TPSS predicts that a neutral I interstitial in CaITeTl (#160) (supercell of 28 atoms) has a computed maximum gap around the Fermi energy of 1.984 eV and a computed E_LUMO − E_HOMO of 0.000 eV.
DFT-HSE06 gives Se substituting for O (site 1 of 3) in Sr2SnO4 (P42/ncm) (1 in 16) a computed maximum gap around the Fermi energy of 3.028 eV and a computed E_LUMO − E_HOMO of 3.028 eV. As measured, undoped Sr2SnO4 (Cmce) has an optical gap of 4.6 eV (roughly, at an unstated temperature, by optical absorption).
RS-DDH predicts that a neutral F interstitial defect in CuGaO4Si (#24) (supercell of 28 atoms) (remark: doubtful) has a computed maximum gap around the Fermi energy of 1.283 eV.
DFT-HSE06 gives Al10Ga13N25Pb2 (#1) (intermediate defect pair) a computed maximum gap around the Fermi energy of 2.168 eV, a computed E_LUMO − E_HOMO of 0.957 eV and a pairwise interaction energy ΔE_int (positive = repulsive) of -0.177 eV.
DFT-r2SCAN gives Mg2O5Te (#15) a computed maximum gap around the Fermi energy of 3.269 eV and a computed E_LUMO − E_HOMO of 3.269 eV.
DFT-HSE06 predicts that a neutral vacant Cs site in AlCsH2 (#63) (supercell of 64 atoms) has a computed maximum gap around the Fermi energy of 1.423 eV and a computed E_LUMO − E_HOMO of 0.000 eV.
optB88-vdW predicts that As substituting for S (site 3 of 4) in PbCd7S8 (Amm2) (12.5% As) has a computed maximum gap around the Fermi energy of 0.215 eV and a computed E_LUMO − E_HOMO of 0.000 eV.
B3PW91 predicts that an As dopant on a Sb site in In4P3Sb (#38) (1 out of 4) has a computed maximum gap around the Fermi energy of 0.958 eV and a computed E_LUMO − E_HOMO of 0.958 eV.
DFT-HSE06 gives a S dopant on an O site (site 2 of 2) in AuLa2LiO2Te2 (#115) (1 out of 8) a computed maximum gap around the Fermi energy of 2.096 eV and a computed E_LUMO − E_HOMO of 2.096 eV.
r2SCAN-L gives a neutral vacant Ge site (site 4 of 5) in Ge5Se2Te3 (#8) (supercell of 30 atoms) a computed maximum gap around the Fermi energy of 0.659 eV and a computed E_LUMO − E_HOMO of 0.000 eV.
DFT-HSE06 predicts that a Ca dopant on a Zr site in BaO3Zr (#140) (25% Ca-doped) has a computed maximum gap around the Fermi energy of 4.177 eV, a computed E_LUMO − E_HOMO of 0.000 eV, a cell spin magnetic moment of 2 μ_B and a maximum atom-resolved spin moment of 0.482 μ_B. Experimentally, undoped BaO3Zr (Pm-3m) has a band gap of 5.1 eV (powder, UV-vis diffuse reflectance).
DFT-HSE06 predicts that a neutral vacant O site in HfN2OZr (#107) (supercell of 25 atoms) has a computed maximum gap around the Fermi energy of 1.422 eV and a computed E_LUMO − E_HOMO of 1.290 eV.
r2SCAN+rVV10 gives a neutral Li interstitial defect in Ge3HfO8 (#10) (supercell of 48 atoms) a computed maximum gap around the Fermi energy of 2.354 eV and a computed E_LUMO − E_HOMO of 0.000 eV.
M05 gives Al4Ga3InSe8 (#156) a computed maximum gap around the Fermi energy of 2.361 eV and a computed E_LUMO − E_HOMO of 2.361 eV.
DD-r2SCANH predicts that a Br dopant on a F site in elpasolite-type F6FeK2Li (#225) (1 out of 24) has a computed maximum gap around the Fermi energy of 7.687 eV, a computed E_LUMO − E_HOMO of 7.687 eV, a cell spin magnetic moment of 20 μ_B and a maximum atom-resolved spin moment of 4.400 μ_B.
DFT-PBEsol predicts that a two-dimensional (2D) nanosheet of Ga2SSe has a computed maximum gap around the Fermi energy of 2.130 eV and a computed E_LUMO − E_HOMO of 2.130 eV.